DFT results

## Ca₇Zr₄NbO₁₆ in Cm
r2SCAN results
remark: the magnetic order is undecided
magnetization M: 0.00 μ_B/atom

## TmRhAl in Pnma
r2SCAN results
bulk modulus: 122 GPa

## GeAs₄Te₇ in P3̄m1
r2SCAN with spin-orbit coupling results
E_inv (r2SCAN, negative for inverted bands): 0.23 eV

## NbRe in Cmmm, titanium dissolved at low concentration
r2SCAN results
solution enthalpy ΔH_sol of titanium: -0.90 eV
ΔH_sol(Ti) at saturation: 0.94 eV
volume change per Ti solute atom: -2.2 Å^3

## TaMn2 in P63/mmc, no spin
r2SCAN results
average volume per atom: 12.8 Å^3/atom
observed: TaMn2 (P63/mmc): volume 13.26 Å³/atom (diffraction)

## PrAuSb₂ in P4/nmm
HSE06 results
remark: 4f levels left out
theoretical energy band gap: 0.00 eV

## Fe3Co2 in R-3m
r2SCAN results
shear modulus: 108 GPa
Young's modulus: 272 GPa

## MoAs in P-6m2, (21-31) surface
r2SCAN+rVV10 results
surface energy per unit area: 2.05 J m⁻²

## BiAsS₃ in Pna2₁
r2SCAN results
D_calc: 4.81 g/cm^3
energy relative to competing phases: 43 meV/atom
cohesive energy: 3.04 eV/atom

## Ga₂Si₂O₇(111̄) in C2/c
r2SCAN+rVV10 results
remark: about 0.3 eV more on a face of like energy
E_vac − E_VBM (semilocal DFT): 8.43 eV
E_vac − E_CBM (semilocal DFT): 3.65 eV

## Zr₂AgIn in P4/mmm
r2SCAN results
mean E_vac for a set of vacancies: 1.71 eV

## NdNiIn₄(112) in Cmcm
r2SCAN results
remark: on (112), O next to Nd, H to Nd and Ni
r²SCAN barrier height ΔE‡ for dissociating adsorbed H₂O: 0.54 eV
TS energy for H₂O bond scission calculated with the r2SCAN meta-GGA: -0.267 eV

## PbFCl-type ZrOS, gap: HSE06, wavelength: 589, thickness: 500
r2SCAN with independent particles and HSE06's gap, where absorption reaches 1 per μm results
remark: 0.81 eV above the gap
photon energy at which the absorption coefficient reaches 1 μm⁻¹: 2.42 eV

## Sr₇In₃O₂ in I4/mmm
r2SCAN results
D_calc: 4.40 g/cm^3
energy relative to competing phases: 82 meV/atom
cohesive energy: 3.35 eV/atom
DOS at EF: 0.57 per eV per atom

## BaSrPrNbO6 in P-1, (1-12) surface
the study of adsorption in HSE06+D4 (starting from r2SCAN's structures) results
adsorption energy E_ads of CO calculated using HSE06 with the D4 dispersion correction: -1.46 eV

## Hg3In2Se6 in R3, neutral Se vacancy
r2SCAN+rVV10 results
change in net spin moment caused by a single vacancy: 0.00 μB

## Bi₃Cu₄ScW₈O₃₂ in P1̄
HSE06 results
average volume per atom: 13.1 Å^3/atom

## MnZrO₃ in R3c, V_O⁰ defect
r2SCAN+U results
change in net spin moment caused by a single vacancy: 0.00 μB

## Co₁₂Ni₁₇ in I4̄3m
r2SCAN results
D_calc: 9.04 g/cm^3
energy relative to competing phases: 82 meV/atom
cohesive energy: 4.62 eV/atom
DOS at EF: 0.79 per eV per atom

## C40 WSi₂, no spin
r2SCAN+rVV10 results
ΔEf: -0.26 eV/atom
observed: WSi2 (C11 tetragonal, I4/mmm): formation enthalpy -22 kcal/mol, or -0.318 eV/atom

## Zr₅C₃As₂ in R3̄m
PBEsol results
average volume per atom: 15.3 Å^3/atom

## Fe₄Si(121) in I4/m
r2SCAN results
surface energy per unit area: 2.08 J m⁻²

## K₄CS₄ in P4̄3m, no spin
HSEsol results
ΔEf: -0.61 eV/atom

## RbNdTe₄ in P4/nbm
HSE06+D3 results
remark: 4f levels left out
theoretical smallest valence-to-conduction band separation at the same k-point: 1.42 eV
theoretical band-gap energy (incl. SOC): 0.70 eV

## CaYF5 in C2/c, (110) surface
r2SCAN results
surface energy per unit area: 0.50 J m⁻²

## Ba₃CuAu₂(102) in Pnma
r2SCAN+rVV10 results
surface energy per unit area: 0.56 J m⁻²

## Te₂SO₇(010) in Pmn2₁
r2SCAN+rVV10 results
E_vac − E_CBM (semilocal DFT): 4.43 eV
E_vac − E_VBM (semilocal DFT): 8.53 eV

## HfCuGa in P6₃/mmc
r2SCAN results
ΔEf: -0.43 eV/atom

## La₃AlSn₃ in Cmcm
r2SCAN results
remark: the magnetic order is undecided
largest atomic magnetic moment: 0.08 μB
saturation magnetisation μ_0M_s: 0.03 T
abs((N_↑ − N_↓)/(N_↑ + N_↓)) at EF: 2 %

## Dy2Pd2Si3 in Cmcm
r2SCAN results
D_calc: 8.24 g/cm^3
energy relative to competing phases: 27 meV/atom
DOS at EF: 0.41 per eV per atom

## stannite Cu2CdSnS4 in I-42m
r2SCAN+rVV10 results
D_calc: 4.83 g/cm^3
energy relative to competing phases: 7 meV/atom
cohesive energy: 3.70 eV/atom
observed: density 4.77 g/cm³ (tetragonal, calculated from X-ray cell)

## Cr₂Rh₃ in Cmcm
r2SCAN+rVV10 results
magnetization M: 0.00 μ_B/atom